HfPt$_2$Cu (I4/mmm, #139) / PBEsol / bulk modulus: 223 GPa
CaMg5As4 (P-3m1) / HSEsol / computed smallest direct gap: 1.927 eV
AuAg$_2$Sn (C2/m, #12) / r2SCAN / volume: 18.9 Å³ per atom
LaHfTaO$_6$ (P4$_2$nm, #102) / PBEsol / formation energy: -3.26 eV per atom
HfPdCuGe$_2$ (I$\bar{4}$m2, #119) / BEEF-vdW / density of states within about 0.2 eV of the Fermi level: 0.287 states/eV per atom
Hf$_3$S$_5$Se (Cm, #8) / r2SCAN+D3(BJ) / lowest optical phonon at the zone centre (negative if imaginary): 53.16 cm⁻¹
HfCuAl (P-6m2) / PBEsol / elastic constant C33: 176.9 GPa / elastic constant C44: 93.98 GPa / Drude plasma energy (mean over directions): 4.047 eV / Drude plasma energy (in the basal plane): 3.865 eV / Drude plasma energy (along c): 4.388 eV / resistivity times mean free path, ρλ (mean over directions): 13.80 10⁻¹⁶ Ω m²
BaRhO$_6$I (P312, #149) / SCAN+rVV10 / formation energy: -1.48 eV per atom
VFe$_2$Ni$_9$ (Immm, #71) / MACE-MPA-0 (machine-learned potential) / shear modulus (Hill average): 96.40 GPa / Young's modulus (Hill average): 250.7 GPa / highest zone-centre vibration of the computed cell: 249.6 cm⁻¹ / energy of mixing from VNi3 and FeNi3 in the I4/mmm structure: 11.14 meV/atom / Poisson's ratio (Hill average): 0.300 / longitudinal speed of sound in a polycrystal: 6.306 km/s
ZrAuIn (F$\bar{4}$3m, #216) / HSEsol / computed smallest direct gap: 0.896 eV
ZnGaSbTe (R3m, #160) / r2SCAN / hole mass (harmonic mean over directions): 0.131 m_e
W (Im$\bar{3}$m, #229), uniaxial strain ε = +0.5% along [111] / r2SCAN / phonon-limited resistivity at 300 K: 5.0 μΩ cm; vs observed: unstrained W (Im-3m): resistivity = 5.5 μΩ cm (293 K)
TiSi$_2$C$_3$ (P3m1, #156) / vdW-DF-cx / computed band gap: 0.92 eV
TiAl2 (Cmmm), -2% biaxial strain in the (100) plane / HSE03 / lowest optical phonon at the zone centre (negative if imaginary): 222.5 cm⁻¹
Rh3Cd2Sb (P-3m1), on the lattice of Rh3Zn2Sb / PBEsol / density of states within about 0.2 eV of the Fermi level: 0.576 states/eV per atom
ordered In$_{0.6}$Ga$_{0.4}$P$_{0.6}$As$_{0.4}$ (Imm2, #44) / MACE-MPA-0+D3(BJ) (machine-learned potential) (remark: without LO-TO splitting) / highest zone-center phonon: 342 cm⁻¹
ScAuO (P4/nmm, #129) / HSE06 / computed band gap: 0.00 eV
Cs2POF5 (I4mm) / G0W0+BSE / binding energy of the lowest direct exciton: 1.862 eV / energy of the lowest bright exciton: 6.208 eV / refractive index at 589 nm with excitons: 1.450
BaCa4Te5 (C2/m), -3% biaxial strain in the (001) plane / HSE06 / computed band gap: 1.88 eV
Bi$_2$O$_2$Te (I4/mmm, #139) / AM05+SOC / computed band gap: 0.00 eV
BaSrAu2P2 (Imm2) / PET-OMat-S (machine-learned potential) (remark: without LO-TO splitting) / highest zone-center phonon: 277 cm⁻¹
Li$_3$AgCl$_4$ (R3m, #160), +1% biaxial strain parallel to (0001) / PBEsol / energy relative to the unstrained cell: 0.453 meV/atom / mean in-plane stress, positive in tension: 0.338 GPa
VMn2 (C2/m) / optB86b-vdW+SOC (remark: doubtful) / magnetic moment: 1.11 μB per atom
3R-WS$_2$, uniaxial strain ε = +2.4% along [1$\bar{1}$00] / PET-OMAD-S+D3(BJ) (machine-learned potential) / volume: 16.7 Å³ per atom; vs observed: unstrained WS2 (R3m): volume = 17.74 Å³/atom (diffraction)